Task: estimate the PET-OMat-S (machine-learned potential) result for RuCuAl [I4mm] (on the lattice of NiCuAl) (remark: without LO-TO splitting).
Answer: ω_max(Γ) 349 cm^-1

Task: estimate the PET-OMat-S (machine-learned potential) result for CTaTi [P3m1] (remark: without LO-TO splitting).
Answer: ω_max(Γ) 616 cm^-1

Q: What does PBEsol give for ZnTe [F-43m] (at 0.5 GPa) (remark: without LO-TO splitting)?
A: The ω_max(Γ) is 185 cm^-1.
When ZnTe (zinc blende, F-43m) at ambient pressure is measured, the highest zone-centre phonon is 177 cm⁻¹ (single crystal, 300 K, off-resonance Raman).

Task: estimate the GFN1-xTB (tight binding) result for β-Sn [I41/amd] (+3% biaxial strain in the (001) plane) (remark: without LO-TO splitting).
Answer: ω_max(Γ) 184 cm^-1
In the lab, unstrained Sn (β-Sn, I41/amd) shows a highest zone-centre phonon of 132.5 cm⁻¹ (Γ5 mode, neutron scattering).

Task: estimate the LDA result for rock-salt BaTe [Fm-3m] (remark: without LO-TO splitting).
Answer: ω_max(Γ) 100 cm^-1

Task: estimate the LDA result for rocksalt CHf [Fm3̄m] (remark: without LO-TO splitting).
Answer: ω_max(Γ) 461 cm^-1

Q: What does SevenNet-l3i5 (machine-learned potential) give for Al₂C₂Mo₃Ti [P3m1] (remark: without LO-TO splitting)?
A: The ω_max(Γ) is 623 cm^-1.

Task: estimate the r2SCAN result for LaLiSi3 [I4mm] (remark: without LO-TO splitting).
Answer: ω_max(Γ) 474 cm^-1

Q: What does PBEsol give for Li2CN2 [I4/mmm] (+1.8% shear strain between [100] and [001]) (remark: without LO-TO splitting)?
A: The ω_max(Γ) is 2062 cm^-1.
When unstrained Li2CN2 (I4/mmm) is measured, the highest zone-centre phonon is 2035 cm⁻¹ (powder, diffuse-reflectance FTIR).

Task: estimate the LDA result for LaN₂ [Fm3̄m] (remark: without LO-TO splitting).
Answer: ω_max(Γ) 298 cm^-1

Q: What does PBEsol give for AsB₂Sb [P4̄m2] (remark: without LO-TO splitting)?
A: The ω_max(Γ) is 673 cm^-1.

Q: What does PET-OMAD-S (machine-learned potential) give for C₂Hf₂NZr [P3̄m1] (remark: without LO-TO splitting)?
A: The ω_max(Γ) is 644 cm^-1.

Task: estimate the PBEsol result for HgSeTeZn [R3m] (remark: without LO-TO splitting).
Answer: ω_max(Γ) 175 cm^-1

Task: estimate the PBE result for rocksalt CZr [Fm3̄m] (under 4 GPa) (remark: without LO-TO splitting).
Answer: ω_max(Γ) 433 cm^-1
When CZr (Fm-3m) at ambient pressure is measured, the zone-centre TO phonon is 13 THz, or 434 cm⁻¹ (zone-centre optical mode, TO and LO not distinguished).

Q: What does PBEsol give for antifluorite Na2S [Fm-3m] (remark: without LO-TO splitting)?
A: The ω_max(Γ) is 205 cm^-1.

Q: What does PET-OMAD-S (machine-learned potential) give for rutile GeO₂ (under 8 GPa) (remark: without LO-TO splitting)?
A: The ω_max(Γ) is 850 cm^-1.
Measurements on GeO2 (rutile-type, P42/mnm) at ambient pressure find a highest zone-centre phonon of 873 cm⁻¹ (300 K, micro-Raman spectroscopy).

Q: What does PBEsol give for MgO₃Zn₂ [I4/mmm] (-0.75% uniaxial strain parallel to [001]) (remark: without LO-TO splitting)?
A: The ω_max(Γ) is 522 cm^-1.

Q: What does r2SCAN give for AlCo₂Mo [P4/mmm] (remark: without LO-TO splitting)?
A: The ω_max(Γ) is 366 cm^-1.

Q: What does PBE give for hcp Y [P6₃/mmc] (remark: without LO-TO splitting)?
A: The ω_max(Γ) is 149 cm^-1.

Task: estimate the LDA result for CaF2-type NiSi₂ (under 2 GPa) (remark: without LO-TO splitting).
Answer: ω_max(Γ) 341 cm^-1

Task: estimate the PBEsol result for cubic InP [F4̄3m] (biaxial ε_∥ = -1%, (111) plane) (remark: without LO-TO splitting).
Answer: ω_max(Γ) 302 cm^-1
When InP (F-43m) is measured, the highest zone-centre phonon is 304 cm⁻¹ (at room temperature, by Raman scattering, on a single crystal).

Q: What does PET-OMAD-S (machine-learned potential) give for Al₂GaN₃ [I4/mmm] (remark: without LO-TO splitting)?
A: The ω_max(Γ) is 716 cm^-1.

Q: What does PBEsol give for NTiZr [Pmn2₁] (remark: without LO-TO splitting)?
A: The ω_max(Γ) is 588 cm^-1.

Task: estimate the PBE result for L11 PtCu [R-3m] (remark: without LO-TO splitting).
Answer: ω_max(Γ) 242 cm^-1

Q: What does PBEsol give for zincblende BeSe [F4̄3m] (remark: without LO-TO splitting)?
A: The ω_max(Γ) is 509 cm^-1.
Experimentally, BeSe (F-43m) has a highest zone-centre phonon of 501 cm⁻¹ (film, Raman scattering).

Task: estimate the PET-MAD-S 1.6 (machine-learned potential) result for AuCuSn₂ [P3̄m1] (remark: without LO-TO splitting).
Answer: ω_max(Γ) 204 cm^-1

Task: estimate the PET-MAD-S 1.6 (machine-learned potential) result for Nb₂TaW [Fm3̄m] (remark: without LO-TO splitting).
Answer: ω_max(Γ) 185 cm^-1

Task: estimate the PBEsol result for Li₈O₆Pb [R3̄] (remark: without LO-TO splitting).
Answer: ω_max(Γ) 610 cm^-1

Task: estimate the PBEsol result for cubic CdS [F4̄3m] (remark: without LO-TO splitting).
Answer: ω_max(Γ) 232 cm^-1
When CdS (F-43m) is measured, the highest zone-centre phonon is 246 cm⁻¹ (film, 4.1 nm, 100 K, in situ resonant Raman).

Task: estimate the LDA result for rocksalt ClCs [Fm3̄m] (remark: without LO-TO splitting).
Answer: ω_max(Γ) 114 cm^-1
In the lab, ClCs (Pm-3m) shows a highest zone-centre phonon of 101 cm⁻¹ (film, far-infrared transmission).

Task: estimate the PBEsol result for hcp Lu (remark: without LO-TO splitting).
Answer: ω_max(Γ) 127 cm^-1

Task: estimate the PBEsol result for AlB2-type B₂Hf (remark: without LO-TO splitting).
Answer: ω_max(Γ) 819 cm^-1